Simulation summary

## Cu5Zn4In (No. 123), -1.6% uniaxial strain parallel to [110]
LDA results
calculated energy gap: 0.00 eV

## Cu2CdSiSe4 (No. 121)
PBE0 results
calculated energy gap: 2.15 eV

## Si2H6O2S (Cmcm)
DD-r²SCANH results
calculated energy gap: 6.66 eV

## IrRh6In (No. 123), -1.5% uniaxial strain parallel to [001]
HSE06 results
calculated energy gap: 0.00 eV

## Lu3ScGe4 (Cm), -2% biaxial strain in the (010) plane
r²SCAN results
calculated energy gap: 0.00 eV

## HfSnW2O10 (No. 8)
evGW@r²SCAN results
calculated energy gap: 2.28 eV

## KCoGaF6 (No. 149)
PBEsol results
calculated energy gap: 0.00 eV

## L12 CrPd3, (001) in-plane biaxial strain of +0.8%
HSE06 results
calculated energy gap: 0.00 eV

## WC-type NbN (P-6m2), +1.5% shear strain between [0001] and [11-20]
HSE06 results
calculated energy gap: 0.00 eV
expt.: unstrained NbN (Fm-3m): band gap = 0 eV (a metal, no gap)

## In2Sb2B3N7 (No. 44)
HSE06 results
calculated energy gap: 0.00 eV

## Sc6WO12 (R-3)
GW (G₀W₀@HSE06) results
calculated energy gap: 5.24 eV

## CsMgF3 (Pm-3m), started as P4/mbm
HSE06 results
calculated energy gap: 9.01 eV

## Sr2PtAuAl12 (No. 139)
HSE03 results
calculated energy gap: 0.00 eV

## GaAl4As2Sb3 (No. 119), (001) in-plane biaxial strain of -0.5%
DD-PBE0 results
calculated energy gap: 1.34 eV

## VS2 (No. 164), same cell size and shape as SeS2
PBEsol+DMFT results
calculated energy gap: 0.00 eV

## CO2 (No. 166)
HSE06+D3 results
calculated energy gap: 8.37 eV